DFT results

Q: What does DD-r2SCANH with spin-orbit coupling give for hexagonal delafossite YCuO$_{2}$?
A: The smallest vertical gap relative to the band gap E$_{g}$, both from DD-r2SCANH is 0.11 eV.

Q: What does r2SCAN+rVV10 give for CsK2P11 in R32?
A: The E$_{form}$ is -0.35 eV per atom.

Task: estimate the a fit to the RPA's screening (on r2SCAN's bands) result for BaI$_{4}$ in #8.
Answer: screening wave vector 1.11 Å⁻¹

Q: What does r2SCAN give for LaLu5Ru2Rh2 in P4mm (remark: the magnetic order is undecided)?
A: The magnetic moment is 0.04 μB per atom.

Task: estimate the r2SCAN+rVV10, averaged at 300 K result for zinc dihydroxide in #164.
Answer: avg. m$_{h}$* 1.34 m_0

Task: estimate the HSE06 result for β-antimony dioxide.
Answer: calculated minimum vertical gap between the valence and conduction bands 3.58 eV, calculated electronic band gap E$_{g}$ with SOC included 3.49 eV, mass per unit volume 6.60 g/cm³ and ΔE vs. competing phases -68 meV atom⁻¹
Experimentally, SbO2 (phase not stated) has an optical gap of 2.95 eV (UV spectroscopy) and a density of 6.64 g/cm³ (artificial, from specific gravity). Experimentally, SbO2 (Pna21) has a band gap of 3.26 eV (powder, UV-vis absorption at room temperature).

Task: estimate the r2SCAN result for aluminium antimonate in #109.
Answer: m$_{h}$* along the heaviest direction 1.92 m_0, VB1–VB2 splitting at the VBM 0.69 eV, closest approach in energy of the next band to the lowest conduction band in the vicinity of the CBM 2.35 eV and smallest separation ΔE$_{min}$ to the next band for near-edge hole states 0.61 eV

Task: estimate the r2SCAN+rVV10 result for Mg$_{2}$Zn$_{2}$Nb$_{2}$O$_{9}$ in #165.
Answer: E$_{form}$ -2.66 eV per atom